crystal	space group	system	functional	remark	result	measured
wurtzite ZnS	P6₃mc, hexagonal	-2.4% biaxial strain in the (0001) plane	GLLB-SC	-	calculated band gap 3.79 eV	unstrained ZnS (2H, P63mc): band gap = 3.91 eV (2 K, gap at Gamma)
TaMoN₂	P3m1, trigonal	-	optB88-vdW	-	DOS near E_F (about ±0.2 eV) 0.600 states/eV per atom	-
MnFeCo₃Ni₃	Pmm2, orthorhombic	-	vdW-DF	doubtful: it includes the strain energy of another functional's geometry	ΔE_f 0.04 eV atom⁻¹	-
LiCoSc2	Fm-3m	on the lattice of LiRhSc2	DFT (r2SCAN)	-	DOS near E_F (about ±0.2 eV) 0.684 states/eV per atom; average Fermi velocity 3.547 10⁵ m/s; spin polarization near E_F -3.76 %; maximum site-projected spin moment 1.111 Bohr magnetons	-
KLaSn₂O₆	P4/mmm, tetragonal	+2.4% biaxial strain in the (001) plane	RPBE+D3	-	strain energy E_s 12.99 meV/atom; ⟨σ_∥⟩ (tension positive) 6.019 GPa	-
CdZn₂SSe₂	Cm, monoclinic	-1% uniaxial strain along [100]	DFT-PBE	-	volume per atom 24.0 Å^3/atom	-
strontiofluorite (SrF₂)	-	+0.5% biaxial strain in the (110) plane	GW (G0W0 from PBE)	-	calculated minimum direct band gap 10.29 eV	-
Ga5PAs4	R3m	+1% biaxial strain in the (0001) plane	CHGNet 0.3.0 (machine-learned potential)	-	strain energy E_s 1.106 meV/atom; ⟨σ_∥⟩ (tension positive) 0.657 GPa	-
WMoS₂Se₂	P6̄m2, hexagonal	at 8 GPa	SevenNet-l3i5+D3(BJ) (machine-learned potential)	without LO-TO splitting	highest Γ-point phonon frequency 447 cm^-1	-
Ba₂ZrTiO₆	P4/mmm, tetragonal	-1.5% biaxial strain in the (110) plane	WC	-	calculated band gap 2.11 eV	unstrained Ba2ZrTiO6 (alloy, Pm-3m): band gap = 3.3 eV (diffuse reflectance)
CdHgPBr	Pmm2	at 8 GPa	DFT-PBEsol	-	largest Cd–ligand distance in the first coordination shell 2.652 Å; relative volume change -17.24 %	-
Ti₂Te₃	P3̄1c, trigonal	+1.6% uniaxial strain along [0001], other dimensions held	DFT (r2SCAN)	-	mean distance to the closest neighbouring atom 2.783 Å; shortest Ti nearest-neighbour distance 2.780 Å; largest Ti–ligand distance in the first coordination shell 3.090 Å	-
BaTi2SnS6	P4/mmm	at 2 GPa	DFT-PBE	-	a 4.763 Å; unit-cell parameter c 9.450 Å; theoretical density 4.214 g/cc; mean distance to the closest neighbouring atom 2.559 Å; shortest S nearest-neighbour distance 2.337 Å; largest S–ligand distance in the first coordination shell 2.387 Å	-
TaNb₃N₄	P6̄m2, hexagonal	+0.75% biaxial strain in the (0001) plane	DFT-PBE	-	strain energy E_s 2.747 meV/atom; ⟨σ_∥⟩ (tension positive) 5.332 GPa	-
ZrHfO₄	I4̄m2, tetragonal	-	DFT-PBEsol	-	minimum optical phonon frequency ω_min at the Γ point (imaginary modes negative) 126.3 cm^-1; mean clamped-ion dielectric constant 4.308; zero-frequency electronic refractive index (directional average) 2.076	-
HfZrSe4	-	sheet	DFT (r2SCAN)	-	CBM depth below vacuum 5.09 eV	-
Ge3Si5	P3m1	-	CHGNet 0.3.0 (machine-learned potential)	-	volume per atom 21.6 Å^3/atom	-
CdSnO₂	P4mm, tetragonal	-	DFT (LDA)	-	calculated band gap 0.00 eV	-
cubic double perovskite CoPb₂TeO₆	-	+3% biaxial strain in the (001) plane	DFT-PBE	not the ground state	volume per atom 13.5 Å^3/atom	unstrained CoPb2TeO6 (Fm-3m): volume = 12.82 Å³/atom (diffraction)
ZnIn₂Se₄	Fd3̄m, cubic	-	DFT (r2SCAN)	-	calculated minimum direct band gap 0.854 eV	ZnIn2Se4 (alloy, I-42m): smallest direct gap = 1.82 eV
KSc₂AgS₄	P2/m, monoclinic	-	PET-MAD-S 1.6 (machine-learned potential)	-	volume per atom 21.4 Å^3/atom	-
Ti₃Nb₂Al₃	P6₃/mcm, hexagonal	-1.5% biaxial strain in the (10-10) plane	PET-MAD-S 1.6 (machine-learned potential)	-	volume per atom 17.1 Å^3/atom	-
ScInO3	C2/m	-	SevenNet-0+D3(BJ) (machine-learned potential)	without LO-TO splitting	highest Γ-point phonon frequency 638 cm^-1	-
NbW₂CN₂	P6̄m2, hexagonal	+1.2% uniaxial strain along [0001]	DFT (LDA)	-	volume per atom 10.3 Å^3/atom	-
LaTaO₄	P2/c, monoclinic	-	hybrid DFT (HSE06)	-	calculated minimum direct band gap 5.773 eV	-
cubic SrZrO₃	Pm3̄m, cubic	-	optB88-vdW	doubtful	orientationally averaged effective hole mass (harmonic average) 1.262 m₀	-
SiC	Imm2	-	DFT-PBE	-	volume per atom 10.7 Å^3/atom	SiC (R3m): volume = 10.33 Å³/atom (diffraction)
Na₃TaSb₂O₉	P3̄m1, trigonal	-	DFT (LDA)	-	volume per atom 11.8 Å^3/atom	-
Cd₃Zn₂S₄Se	R3m, rhombohedral	-	PET-OMat-S (machine-learned potential)	-	volume per atom 24.4 Å^3/atom	-
Sn₂GeSi	Pmm2, orthorhombic	-2% biaxial strain in the (001) plane	PET-OMat-S (machine-learned potential)	-	strain energy E_s 5.619 meV/atom; ⟨σ_∥⟩ (tension positive) -1.552 GPa	-
B2 TiRu	Pm-3m	+2% uniaxial strain along [001]	DFT (LDA)	-	DOS near E_F (about ±0.2 eV) 0.273 states/eV per atom; average Fermi velocity 6.665 10⁵ m/s; strain energy E_s 5.981 meV/atom; axial stress under uniaxial loading (tensile positive) 7.076 GPa	-
Si2GeO6	C222	-0.8% biaxial strain in the (001) plane	rigid-ion Morse (force field)	-	volume per atom 14.8 Å^3/atom	-